First-principles data

We ran PBEsol+SOC on TeSe (P4/mmm) (-2.25% uniaxial strain along [110]) and found that its calculated bandgap is 0.00 eV. When unstrained Se0.5Te0.5 (alloy, P3121) is measured, the optical gap is 0.75 eV (approximate, nominal composition, optical absorption).
We ran PBEsol on chromium antimonide (CrSb2) (Pnn2) (uniaxial strain ε = -3.6% along [010]) and found that its mean density of states in a window of roughly ±0.4 eV centred on EF is 0.388 states/eV per atom, its highest spin moment of any atom is 2.412 μ_B, its strain energy is 13.27 meV/atom and its applied uniaxial stress (σ > 0 for tension) is -5.350 GPa. Experimentally, unstrained CrSb2 (orthorhombic marcasite, Pnnm) has an ordered moment of 1.9 μB (for Cr, neutron diffraction).